## willemite-II trisilicon tetranitride (I-43d, #220), biaxially strained by +1.5% in the (001) plane
PBEsol results
static dielectric constant ε_0: 10
expt.: unstrained Si3N4 (amorphous): static permittivity = 7.5

## tetragonal Cd4ZnS5 (I-4m2, #119)
PBEsol results
remark: doubtful
static dielectric constant ε_0: 10

## cubic Ba2PbTiO6 (Fm-3m, #225), biaxially strained by +3% in the (001) plane, cell otherwise fixed
PBEsol results
remark: doubtful
static dielectric constant ε_0: 208

## trigonal Cu2GaInO4 (P-3m1, #164)
PBEsol results
remark: doubtful
static dielectric constant ε_0: 10

## CdAuF5 (P-1)
PBEsol results
static dielectric constant ε_0: 6

## rhombohedral Mg2YSbO6 (R3, #146)
PBEsol results
static dielectric constant ε_0: 12

## tetragonal LiZn2GaO4 (I-42m, #121)
PBEsol results
static dielectric constant ε_0: 8

## 6H-ZnS (P63mc)
PBEsol results
static dielectric constant ε_0: 9
expt.: ZnS (F-43m): static permittivity = 8.9 (300 K, oscillator fit to infrared reflectivity)

## orthorhombic Rb2Pt3S4 (Fmmm, #69)
PBEsol results
static dielectric constant ε_0: 11

## Au3VSSe3 (R3m)
PBEsol results
remark: doubtful
static dielectric constant ε_0: 11

## rhombohedral RbLaS2 (R-3m, #166)
PBEsol results
static dielectric constant ε_0: 13

## trigonal SrPbO2 (P-3m1, #164)
PBEsol results
remark: doubtful
static dielectric constant ε_0: 37

## diboron trioxide-I, P31 starting geometry
PBEsol results
static dielectric constant ε_0: 6
expt.: B2O3 (amorphous): static permittivity = 3.2 (trace sodium oxide impurity)

## monoclinic H8NC3Cl (P21/c, #14), uniaxial ε_[010] = +2.4%, ε_⊥ = 0
r2SCAN+D3(BJ)-ATM results
static dielectric constant ε_0: 4

## A-lanthanum sesquioxide, biaxially strained by -1% in the (11-20) plane
PBEsol results
static dielectric constant ε_0: 25
expt.: unstrained La2O3 (P-3m1): static permittivity = 30 (approximate value)

## monoclinic HfAl2F8 (C2/m, #12)
PBEsol results
static dielectric constant ε_0: 8